Computed values

formula & symmetry & theory & remark & result & expt. \\
\hline
TaW2Se2S4 & P3m1 & r²SCAN+rVV10 & - & transport spin polarisation -39 % & - \\
BaCu4F12 & Im-3m & r²SCAN & - & mean Bader charge on barium atoms 1.71 e; mean Bader charge on copper atoms 1.63 e; mean Bader charge on fluorine atoms -0.69 e & - \\
C28H36N2 & P-1 & r²SCAN+rVV10 & - & mean Bader charge on carbon atoms 0.06 e; mean Bader charge on hydrogen atoms 0.03 e; mean Bader charge on nitrogen atoms -1.34 e & - \\
SrCaGaGe & Amm2 & r²SCAN & - & EFG tensor eigenvalue V_zz for Ge -5.54 ×10²¹ V/m²; asymmetry parameter η of the Ge EFG tensor 0.29; absolute value of eQV_zz/h at the germanium nucleus 26.3 MHz; highest nuclear quadrupole resonance frequency of germanium 4.35 MHz & - \\
PaUAs4 & P4mm & r²SCAN & - & magnitude of the U spin magnetic moment with spin-orbit coupling 1.73 μB & - \\
ZrWB2 & Amm2 & r²SCAN & - & mean Bader atomic volume of zirconium 11.9 Å3; mean Bader atomic volume of tungsten 15.9 Å3; mean Bader atomic volume of boron 9.5 Å3 & - \\
V5Ru6Sb & C2/m & r²SCAN & - & ΔE_f -0.28 eV per atom & - \\
AgVS2 & C2/m & r²SCAN & - & hole eff. mass (a direction) 0.76 m₀; hole effective mass along [010] 1.5 m₀; hole effective mass perpendicular to the ab plane 9.0 m₀ & - \\
Li2UTe3 & C2/m & r²SCAN+rVV10 & - & theoretical E_CBM − E_VBM in the gapped spin channel 2.03 eV & - \\
Mo2B3 & Cmcm & r²SCAN & - & stiffness coefficient c44 209 GPa; stiffness coefficient c55 212 GPa; stiffness coefficient c66 175 GPa & - \\
LiMn2F6 & C2 & r²SCAN+U & - & ΔE_f -2.88 eV per atom & - \\
Cu4MnCl6F & F-43m & r²SCAN+U & - & interband part of Im ε(ω) at a photon energy of 3 eV 0.50; interband part of Im ε(ω) at a photon energy of 5 eV 0.88 & - \\
Na3Sr2MoO6 & C2/m & r²SCAN+U & - & electron effective mass along [101] 3.2 m₀; effective electron mass in the b direction 8.2 m₀; conduction-band effective mass at 2° from [10−1] 13 m₀ & - \\
C10H14Cl3NO5 & P2_1 & r²SCAN+rVV10 shifted to the HSE06 gap & - & principal index of refraction at λ = 589 nm with vibration direction 4° from c 1.61; index of refraction at 589 nm approximately perpendicular to the bc-plane 1.70; refractive index along the b axis at 589 nm 1.72 & - \\
SrPb3I2Br6 & C2/m & r²SCAN+rVV10 & - & number of 6s electrons per lead atom in filled states 2.0; mean energy of the filled lead 6s states measured from the valence band edge -6.68 eV; number of 6p electrons per lead atom in filled states 1.4; number of 5p electrons per iodine atom in filled states 5.3; mean energy of the filled iodine 5p states measured from the valence band edge -1.21 eV; number of 4p electrons per bromine atom in filled states 5.5 & - \\
Li3AlSiO5 & Pna2_1 & r²SCAN & - & volume 9.9 Å^3/atom & volume = 9.91 Å³/atom (296 K, diffraction) \\
Ca2Cu & C2/m & r²SCAN & - & Ca 3d projected DOS at the Fermi level (states/eV per Ca atom) 0.58; Cu 3d projected DOS at the Fermi level (states/eV per Cu atom) 0.049 & - \\
Rb3La2InS6 & C2/m & r²SCAN+rVV10 & - & electron effective mass 0.87 m₀ & - \\
FrMoCl6 & C2/c & HSE & - & theoretical band-gap energy 1.21 eV & - \\
Ba3LaMg4 & P4/mmm & r²SCAN & - & relative change in magnetic moment per unit volumetric strain, (dM/M)/(dV/V) 1.55; inverse volume compressibility 19.8 GPa & - \\
Rb2NbNiS4 & Fddd & r²SCAN+rVV10 & - & formation energy relative to the convex hull 27 meV per atom; cohesive energy E_c 4.42 eV per atom; ρ 3.44 g/cm^3 & - \\
C17H8F3N5 & P-1 & r²SCAN+SOC & - & spin-orbit-induced spin splitting in the valence band 0.00 meV; valence-band linear Rashba/Dresselhaus spin-splitting coefficient 0.00 eV Å; spin splitting of the conduction band 0.00 meV; conduction-band spin-splitting coefficient α 0.00 eV Å & - \\
C13H10CrO5S & P-1 & r²SCAN+rVV10 & - & mean Bader atomic volume of chromium 8.2 Å3; mean Bader atomic volume of hydrogen 6.3 Å3; mean Bader atomic volume of carbon 10.6 Å3; mean Bader atomic volume of oxygen 18.3 Å3; mean Bader atomic volume of sulfur 20.7 Å3 & - \\
GaPOS3 & P1 & r²SCAN & - & electron effective mass m_n* (density of states) 2.0 m₀; N_c at room temperature 7.3e+19 cm^-3; energy separation between the two lowest conduction bands 0.32 eV; hole effective mass 1.8 m₀; m_h* (DOS) 4.2 m₀; hole effective density of states (Nv) at room temperature 2.1e+20 cm^-3 & - \\
Na2C6O6S2Cl4·2H2O & P2_1/c & r²SCAN+rVV10 & - & number of 1s electrons per hydrogen atom in filled states 0.4; mean energy of the filled hydrogen 1s states measured from the valence band edge -7.41 eV; number of 2p electrons per carbon atom in filled states 2.5; mean energy of the filled carbon 2p states measured from the valence band edge -5.29 eV; number of 2p electrons per oxygen atom in filled states 4.9; mean energy of the filled oxygen 2p states measured from the valence band edge -3.70 eV & - \\
Y2AuSn & P2_1/m & r²SCAN & - & density of states at the Fermi level with spin-orbit coupling 0.72 per eV per atom & - \\
LaScMg2 & Fm-3m & r²SCAN & - & ΔE_f -0.07 eV per atom & - \\
LaPdAu2 & Cmcm & r²SCAN & - & Pd–Au nearest-neighbor distance 2.79 Å; La–Pd nearest-neighbor distance 2.97 Å & - \\
Sr2PtZrO6 & Fm-3m & r²SCAN+SOC & - & spin-orbit-induced spin splitting in the valence band 0.00 meV; valence-band linear Rashba/Dresselhaus spin-splitting coefficient 0.00 eV Å; spin splitting of the conduction band 0.00 meV; conduction-band spin-splitting coefficient α 0.00 eV Å & - \\
Ba2Be2PuO6 & R-3m & r²SCAN & - & hole effective density of states (Nv) at room temperature 1.1e+21 cm^-3; ΔE to next VB (same spin) 0.08 eV; E_VBM − E_VBM(opposite spin) 1.52 eV & - \\
CsErTa6Br18 & P-31c & HSE & 4f levels left out & theoretical band-gap energy 1.70 eV & - \\
BaAuF6 & C2/m & r²SCAN shifted to the HSE06 gap & - & index of refraction at 589 nm along a principal axis tilted 16° from a 1.68; refractive index along the b axis at 589 nm 1.70; principal index of refraction at λ = 589 nm with vibration direction 29° from c 1.94 & - \\